Calculated properties

According to vdW-DF-cx, rock-salt TiN has a V/N of 9.4 A^3/atom. When it is measured, the volume is 9.49 Å³/atom (diffraction).

According to rev-vdW-DF2, W2S3Se (#156) has a density ρ of 8.199 g/cm³, a nearest-neighbor distance averaged over all atoms of 2.452 Å, a lattice parameter along the a axis of 3.209 Å, a c lattice constant of 24.66 Å and a W-site bond length averaged over the 6 nearest neighbours of 2.464 Å.

At the GGA-PBEsol level, NiO (R-3m) (-1% uniaxial strain along [11-20]) shows a maximum spin magnetic moment on a single atom of 1.261 μB, an E_strain of 0.488 meV per atom and a σ (uniaxial, tension positive) of -1.745 GPa. Measurements on unstrained NiO (NaCl type, rhombohedrally distorted, R-3m) find an ordered moment of 1.8 μB (for Ni).

At the GGA-PBEsol level, GeSi2N4 (#11) ((001)-plane biaxial strain: -1.2%) shows a mean biaxial stress (tension positive) of -5.087 GPa.

At the GGA-PBEsol level, Ru2IrAg (Pmm2) (+0.5% biaxial strain in the (001) plane) shows a longest center-to-vertex distance in the Ru coordination polyhedron of 2.971 Å and an εzz (z normal to the (001) plane) of -0.479 %.

According to GGA-PBE, ZnCd3Te4 (#215) has a computed direct band gap of 0.676 eV.

At the GGA-PBEsol level, alpha-Ta2C shows a V/N of 13.6 A^3/atom. In experiments on it, the volume is 13.77 Å³/atom (293 K, diffraction).

At the PET-OMat-S (machine-learned potential) level, triclinic NiV2O6 (+2% [001] uniaxial strain) shows a V/N of 11.6 A^3/atom. As measured, unstrained NiV2O6 (P-1) has a volume of 10.88 Å³/atom (diffraction).

According to r²SCAN, Ni2Cu3 (C2/m) (-3% uniaxial strain along [100], other dimensions held) (remark: doubtful: the average over energy may be far from the value at the Fermi level itself, and can even change the other way) has an electronic density of states near the Fermi level (within about 0.2 eV) of 0.711 states/eV per atom.

According to GGA-PBEsol, B2 AlCo (Pm-3m) (remark: without LO-TO splitting) has a maximum zone-center phonon frequency (no LO-TO splitting) of 341 cm⁻¹.

According to SevenNet-0 (machine-learned potential), KInF4 (I4/mcm) (remark: doubtful) has a C44 of 8.81 GPa and a Poisson's ratio (Voigt–Reuss–Hill average) of 0.351.

According to GGA-PBE, YbMg2Bi2 (#164) ((0001)-plane biaxial strain: +1.2%) (remark: without LO-TO splitting) has a maximum zone-center phonon frequency (no LO-TO splitting) of 214 cm⁻¹.